First-principles data

## NV⁻ in 3C-SiC (cap: C, side: Ge, back: Sn) at strain ε = (−2, +2, +2)%
VASP (PBE) results
D: 1729 MHz
transverse ZFS E: 34.9 MHz
isotropic hyperfine coupling of ¹³C at C1: 81.2 MHz
anisotropic component b of the hyperfine interaction with ¹³C at C1: 18.7 MHz

## Li₇O₂I₃ [I4/mmm], (001) slab
r²SCAN+D4 results
E_surf: 0.10 J/m²

## ordered SrMg₀.₅Zn₀.₅F₄ [Cm]
TASK results
computed E_g^dir − E_g (TASK): 0.51 eV

## ordered CuI₀.₅Br₀.₅ [P4/nmm], (001) slab
HSE06, with the vacuum from r²SCAN+rVV10 results
HSE06 ionization potential: 5.42 eV
hybrid-functional (HSE06) electron affinity at the most stable facet: 2.90 eV

## WSe₂ doped to 10^18.3 cm⁻³ with niobium and grown at 480 °C with the anion chemical potential a fraction 0 of the way from the anion-poor to the anion-rich limit
VASP (PBEsol with hybrid band edges) results
remark: an upper limit
log₁₀ of the concentration of compensating charges in cm⁻³: 12

## BeAl₂Te₄ [I4̄], (100) slab
r²SCAN+rVV10 results
semilocal IP: 5.92 eV
depth of the conduction band minimum below the vacuum level in semilocal DFT: 4.01 eV

## BaInSiH [P3m1]
hybrid DFT (HSE06) results
computed band gap E_g: 1.00 eV

## Hf3Ru2Au4 [I4/mmm]
DFT (r2SCAN) results
cell volume per atom: 17.5 Å³/atom

## ZnO doped with lithium (10^18.1 cm⁻³) and fluorine (10^17.9 cm⁻³) and annealed at 900 °C following growth at 1000 °C in 10^0 bar of hydrogen with anion share 0.9
Our DFT code (r²SCAN) results
remark: hydrogen from H2 or its compound with the anion, whichever gives it the lower chemical potential
E_F at 300 K: 0.250 eV
acceptor energy level: 0.234 eV
log₁₀ of the concentration of compensating charges in cm⁻³: 17.81
decimal logarithm of the solubility in atoms per cubic centimetre: 20.82
thermodynamic supersaturation: -0.123 eV

## LuOF [R3̄m]
DFT (r2SCAN) results
volumetric mass density: 9.31 g cm⁻³
decomposition energy (negative if stable): 14 meV atom⁻¹
E_coh: 6.77 eV per atom

## TMS–N(CC(F)(F)F)CC(F)(F)F (225 °C)
B3LYP-D3(BJ) results
energy of the transition state on the oxide: 0.88 eV
surface reaction energy on oxide: -0.76 eV

## ZnAl₂S₄ [P2₁]
DFT (r2SCAN) results
cell volume per atom: 21.1 Å³/atom
measured: ZnAl2S4 (Fd-3m): volume 17.88 Å³/atom (diffraction)

## HfO2: monoclinic HfO2 with 1 C and 4 H added, in charge state +2, structure 790080
Our DFT code (PBEsol) results
E − E_start: 0.93 eV

## GaSe doped to 10^17 cm⁻³ with cadmium and grown at 800 °C with the anion chemical potential a fraction 1 of the way from the anion-poor to the anion-rich limit
Our DFT code (r²SCAN) results
log10 p (cm^-3): 16.74
log₁₀ of the concentration of compensating charges in cm⁻³: 13.21
decimal logarithm of the solubility in atoms per cubic centimetre: 17.68
thermodynamic supersaturation: -0.210 eV

## Cs2PbB6O12 [R-3c]
r²SCAN+rVV10 results
E_f: -2.37 eV per atom

## Be ZIF with F at position 2 and H at 4 and 5
r²SCAN-D4 results
volumetric elastic modulus: 10.2 GPa
diameter of the largest included sphere (D_i): 9.78 angstrom